rhombohedral LaFeO3 [R-3c], at 7.5 GPa | DFT (PBEsol) | density of states within about 0.2 eV of the Fermi level 0.559 states/eV per atom | spin polarisation near the Fermi level -62.53 % | largest spin moment on one atom 2.258 μB; vs experiment: LaFeO3 (Pnma) at ambient pressure: ordered moment = 4.65 μB (for Fe, 43 K, neutron powder diffraction)
HfW2C2 [Immm], on the lattice of TiW2C2 | DFT (r2SCAN) | theoretical band gap 0.00 eV
monoclinic BiMgSbF8 [#8] | PET-MAD-S 1.6+D3(BJ) (machine-learned potential) | energy of formation -2.90 eV/atom
rhombohedral MgK2C2O6 [#166] | PBEsol0 | theoretical smallest direct gap 6.898 eV
rhombohedral Au3Sr2Ge [#166], +1.5% biaxial strain in the (0001) plane, other dimensions held | MACE-MPA-0 (machine-learned potential) | lowest optical phonon at the zone centre (negative if imaginary) -26.48 cm⁻¹
orthorhombic Pd2Au [#71], on the lattice of AuAg2 | DFT (PBEsol) | density of states within about 0.2 eV of the Fermi level 1.646 states/eV per atom | mean Fermi velocity 2.456 10⁵ m/s
tetragonal ZnPt4Cd3 [#139] | DFT (r2SCAN) (remark: without LO-TO splitting) | top optical phonon 188 cm-1
tetragonal CoTa4P [#97] | hybrid DFT (HSE06) | energy of formation -0.57 eV/atom